| crystal | space group | system | functional | result | observed |
|---|---|---|---|---|---|
| LiO | #187 | external pressure of 8 GPa | DFT-r2SCAN | computed band-gap energy 2.26 eV | LiO (P63/mmc) at ambient pressure: optical gap 3.0 eV (powder, 295 K, UV/Vis diffuse reflectance) |
| YTeCl | #129 | - | vdW-DF2 | elastic tensor component C33 106.1 GPa; elastic tensor component C44 22.37 GPa; ν_VRH 0.305; longitudinal wave velocity of the polycrystalline aggregate 4.230 km/s; polycrystalline transverse sound velocity 2.242 km/s; elastic-constant Debye temperature T_D 247.0 K | - |
| Ga2AlBP4 | #160 | - | DFT-HSE06 | computed band-gap energy 1.67 eV | - |
| NiAs-type PtSn | #194 | +0.75% (0001) biaxial strain | PET-OMat-S (machine-learned potential) | lowest optical phonon frequency at Γ (imaginary shown as negative) 72.58 cm^-1 | - |